Simulation summary

With r2SCAN+D3(BJ)-ATM, we obtain for monoclinic Y<sub>4</sub>In<sub>2</sub>O<sub>9</sub> [Cm, No. 8] (remark: doubtful: it includes the strain energy of another functional's geometry) an enthalpy of formation of -3.16 eV per atom. Calculations on orthorhombic Ba<sub>2</sub>Sr<sub>2</sub>SbBr<sub>5</sub> [Immm, No. 71] with PET-OMat-S+D3(BJ) (machine-learned potential) yield a polycrystalline shear modulus in the Voigt-Reuss-Hill approximation of 10.91 GPa, a VRH Young's modulus of 28.33 GPa, a maximum zone-centre vibrational frequency of the computational cell of 142.6 1/cm, a Poisson's ratio (Hill) of 0.299, a longitudinal sound speed in the polycrystalline material of 2.995 km s⁻¹ and a polycrystalline transverse sound velocity of 1.605 km s⁻¹. With r2SCAN meta-GGA, we obtain for triclinic Li<sub>2</sub>HgBr<sub>2</sub>I<sub>2</sub> [P1, No. 1] an enthalpy of formation of -1.20 eV per atom. With OFR2, we obtain for monoclinic Ba<sub>2</sub>CaAl<sub>2</sub>As<sub>4</sub> [C2/m, No. 12] an average volume per atom of 26.3 Å3/atom. With vdW-DF3-opt1, we obtain for tetragonal GaAlBi<sub>2</sub> [I-42d, No. 122] an average volume per atom of 32.1 Å3/atom. Calculations on rhombohedral BaAl<sub>2</sub>B<sub>2</sub>O<sub>7</sub> [R32, No. 155] (lattice parameters set to BaSb<sub>2</sub>B<sub>2</sub>O<sub>7</sub> values) with r2SCAN meta-GGA yield a theoretical electronic band gap of 3.03 eV. In the lab, unstrained BaAl2B2O7 (R32) shows an optical gap of 6.19 eV. With MACE-MPA-0 (machine-learned potential), we obtain for rhombohedral LiIrBi<sub>2</sub>O<sub>6</sub> [R3, No. 146] an enthalpy of formation of -1.33 eV per atom. With DFT (PBEsol), we obtain for tetragonal RuCu [I4<sub>1</sub>/amd, No. 141] a near-Fermi-level density of states (DOS, window half-width ≈ 0.2 eV) of 0.999 states/eV per atom, an average electron speed at the Fermi level of 3.268 10⁵ m/s, a polycrystalline shear modulus in the Voigt-Reuss-Hill approximation of 85.01 GPa, a VRH Young's modulus of 229.3 GPa, an elastic stiffness coefficient c<sub>11</sub> of 306.5 GPa and an elastic stiffness coefficient c<sub>12</sub> of 214.1 GPa. With r2SCAN meta-GGA, we obtain for zinc-blende ZnTe ((111) in-plane biaxial strain of +1.5%) a theoretical electronic band gap of 1.59 eV. Measurements on unstrained ZnTe (F-43m) find a band gap of 2.26 eV (bulk). Calculations on trigonal CV<sub>2</sub> [P-3m1, No. 164] (uniaxially strained by +3% along [0001]) with r2SCAN meta-GGA yield a theoretical electronic band gap of 0.00 eV. Experimentally, unstrained VC0.5 (alloy, orthorhombic, Pbcn) has a band gap of 0 eV (a metal, no gap). With DFT (PBEsol), we obtain for tetragonal Cs<sub>2</sub>LiOCl [P4/mmm, No. 123] a polycrystalline shear modulus in the Voigt-Reuss-Hill approximation of 13.78 GPa, a VRH Young's modulus of 35.19 GPa, an elastic stiffness coefficient c<sub>11</sub> of 52.92 GPa, an elastic stiffness coefficient c<sub>12</sub> of 14.22 GPa and an elastic stiffness coefficient c<sub>13</sub> of 6.92 GPa. Calculations on hexagonal KAcTe<sub>2</sub> [P6<sub>3</sub>/mmc, No. 194] with r2SCAN+D4+SOC yield an average volume per atom of 41.4 Å3/atom.